* Hf2CoIrBi2 [I-42d]: HSE06 calculated least direct gap 0.96 eV
* Ni3In2S2 shandite: r2SCAN formation energy -0.49 eV per atom
* CsKLiGaF6 [F-43m]: r2SCAN electronic permittivity 2.22, lowest optical vibration at Γ 101 cm⁻¹, highest vibration at Γ, with the longitudinal shift 493 cm⁻¹, mean frequency of the polar vibrations 118 cm⁻¹
* Ca2Rh [Fm-3m]: r2SCAN volume 27.1 Å³ per atom
* ScMgAuZn [F-43m]: r2SCAN net magnetic moment 0.00 μB per atom
* Tl3SbS3 [R3m]: r2SCAN+rVV10, averaged at 300 K mean hole mass 0.71 mₑ [experiment: hole mass = 0.88 m_e (heavy holes, 10 K, from exciton line shapes in wavelength-modulated reflection)]
* InI [Cmcm]: PBEsol volume 34.6 Å³ per atom [experiment: volume = 37.35 Å³/atom (diffraction)]
* ZrGeTe3Se [P21/m]: r2SCAN+rVV10, averaged at 300 K mean hole mass 0.42 mₑ